{"formula": "MgAl2Si3O10", "sg": "P-1", "xc": "r2SCAN meta-GGA", "elastic shear modulus [GPa]": 129, "Young's modulus of elasticity [GPa]": 313}
{"formula": "CuVO3", "sg": "R3c", "xc": "r2SCAN+U", "density ρ [g/cm³]": 5.51, "energy above the convex hull of competing phases [meV per atom]": 74, "density of states at the Fermi energy [per eV per atom]": 0.15}
{"formula": "Sn9W4S23", "sg": "P3", "xc": "HSE06+D3", "formation energy [eV per atom]": -0.60}
{"formula": "TaNb2Sn", "sg": "P-4m2", "xc": "r2SCAN meta-GGA", "theoretical VBM–CBM gap [eV]": 0.00}
{"formula": "HgSe", "sg": "P-3m1", "xc": "r2SCAN with spin-orbit coupling", "signed inversion gap at the r2SCAN level (positive if normal, negative if inverted) [eV]": -0.25}
{"formula": "Rh6Sn5Bi", "sg": "P3", "xc": "r2SCAN meta-GGA", "density ρ [g/cm³]": 11.17, "energy above the convex hull of competing phases [meV per atom]": 89, "atomisation energy per atom [eV per atom]": 4.62, "density of states at the Fermi energy [per eV per atom]": 0.32}
{"formula": "sodium tetrachlorobismuthate (NaBiCl4)", "sg": "P21212", "xc": "an optimally tuned hybrid (PBE-based, with a spin-orbit correction)", "theoretical band gap indirectness (E_dir − Eg) from the optimally tuned hybrid [eV]": 0.23}
{"formula": "AgNi2TeO6", "sg": "P1", "xc": "r2SCAN+U", "elastic shear modulus [GPa]": 54, "Young's modulus of elasticity [GPa]": 146}
{"formula": "RhIrIn2", "sg": "Fm-3m", "xc": "Meep, on r2SCAN+rVV10", "contrast for dense lines and spaces on the mask [%]": 98.9, "best focus (BF) difference between two pitches on the photomask [nm]": 7.2}
{"formula": "Sr2Be2Al2O7", "sg": "R-3m", "xc": "r2SCAN+rVV10", "density ρ [g/cm³]": 3.11, "energy above the convex hull of competing phases [meV per atom]": 106, "atomisation energy per atom [eV per atom]": 6.11}
{"formula": "La4Be5B11O27F", "sg": "P1", "xc": "r2SCAN meta-GGA", "formation energy [eV per atom]": -3.03}
{"formula": "Cu2SiTe3(201) surface", "sg": "P42/mnm", "xc": "r2SCAN meta-GGA", "E_surf [J/m2]": 0.28}
{"formula": "Cs2Zn3Se4", "sg": "Ibam", "xc": "r2SCAN meta-GGA", "elastic shear modulus [GPa]": 16, "Young's modulus of elasticity [GPa]": 40}
{"formula": "Cu3Ag6Zn2Si2", "sg": "I-43m", "xc": "r2SCAN meta-GGA", "formation energy [eV per atom]": 0.12}
{"formula": "YPt2Be2", "sg": "I4/mmm", "xc": "DFT-LDA", "average volume per atom [A^3/atom]": 14.4}
{"formula": "RuTa4Te4", "sg": "Ibam", "xc": "r2SCAN meta-GGA", "spin polarization P of the electric current (P < 0 for minority spin) [%]": 0.00, "minimum plasma energy ħω_p over all directions [eV]": 0.55, "maximum ωp along any direction with the r2SCAN meta-GGA [eV]": 3.56, "resistivity scaling figure of merit ρ0 × λ [10⁻¹⁶ Ω m²]": 34.7, "best-axis ρλ product [10⁻¹⁶ Ω m²]": 12.4, "product of bulk resistivity and mean free path along the least favourable axis [10⁻¹⁶ Ω m²]": 372.6}
{"formula": "Mn4Al3Si5", "sg": "P2", "xc": "r2SCAN meta-GGA", "net magnetization [μB/atom]": 0.00}
{"formula": "Sc4NbP5", "sg": "P63/mmc", "xc": "r2SCAN meta-GGA", "density ρ [g/cm³]": 3.93, "atomisation energy per atom [eV per atom]": 5.49, "density of states at the Fermi energy [per eV per atom]": 0.091}
{"formula": "Bi4Te", "sg": "P3m1", "xc": "r2SCAN+rVV10", "average volume per atom [A^3/atom]": 34.8}
{"formula": "MgScGaTiO6", "sg": "R3", "xc": "HSE06 hybrid DFT", "theoretical minimum direct band gap [eV]": 5.39, "theoretical fundamental gap including spin–orbit effects [eV]": 5.27}
{"formula": "indium(II) oxide (InO)", "sg": "I4/mmm", "xc": "derived from AMSET without the carriers' screening of phonons (r2SCAN's bands fitted to HSE06's, with spin-orbit coupling), and from the phonons' Boltzmann equation (r2SCAN)", "figure of merit zT at 600 K and optimal hole doping, with κl scaled from its 300 K value": 0.050}
{"formula": "Ag2CdGeS4", "sg": "P-42m", "xc": "r2SCAN meta-GGA", "net magnetization [μB/atom]": 0.00}
{"formula": "RuP", "sg": "P-1", "xc": "r2SCAN meta-GGA", "density ρ [g/cm³]": 8.14, "energy above the convex hull of competing phases [meV per atom]": -26, "atomisation energy per atom [eV per atom]": 5.47, "density of states at the Fermi energy [per eV per atom]": 0.28, "measured": "RuP (Pnma): density 8.194 g/cm³ (x-ray)"}
{"formula": "UCoC2", "sg": "P4/nmm", "xc": "r2SCAN meta-GGA", "maximum on-site magnetic moment [μ_B]": 1.01, "μ0M [T]": 0.00, "magnitude of the spin polarization at the Fermi level [%]": 0.00, "E(lowest non-FM order) − E(FM) [meV per magnetic atom]": -39}
{"formula": "Li3Sc2Ni2Zn3Sb5", "sg": "Imm2", "xc": "r2SCAN meta-GGA", "formation energy [eV per atom]": -0.62}
{"formula": "Be2SiS4", "sg": "Pmn21", "xc": "r2SCAN meta-GGA", "net magnetization [μB/atom]": 0.00}
{"formula": "Cu3AgP8", "sg": "P1", "xc": "r2SCAN meta-GGA", "average volume per atom [A^3/atom]": 16.8}
{"formula": "Al2WCl2", "sg": "I4/mmm", "xc": "r2SCAN meta-GGA", "remark": "the magnetic order is undecided", "net magnetization [μB/atom]": 0.00}
{"formula": "boron nitride (BN)", "sg": "P-6m2", "xc": "HSEsol", "theoretical minimum direct band gap [eV]": 5.95, "density ρ [g/cm³]": 2.19, "energy above the convex hull of competing phases [meV per atom]": -1253, "measured": "BN (hexagonal B12): density 2.25 g/cm³ (X-ray density); BN (hexagonal layered, P63/mmc): smallest direct gap 6.36 eV (film, 300 K, photocurrent excitation spectroscopy)"}
{"formula": "SnTe3", "sg": "P4/mmm", "xc": "r2SCAN+rVV10", "a-axis plasma frequency [eV]": 7.91, "plasma frequency ωp along b [eV]": 7.91, "plasma energy along the c direction [eV]": 8.12, "max. eigenvalue of the ωp tensor [eV]": 8.12}
{"formula": "Cs4Fe3AuAl3H18", "sg": "P-1", "xc": "r2SCAN+rVV10", "average volume per atom [A^3/atom]": 15.4}
{"formula": "NaWN2", "sg": "P63/mmc", "xc": "r2SCAN meta-GGA", "minimum ħω_p over polarizations [eV]": 0.97, "ωp,mid/ωp,max (principal values)": 1, "fraction of incident solar radiation absorbed by a flat surface [%]": 67, "visible light transmittance of a film 10 nm thick [%]": 85, "plasmonic quality factor −ε1/ε2 at 633 nm": 0.00, "reflectance (633 nm) [%]": 11}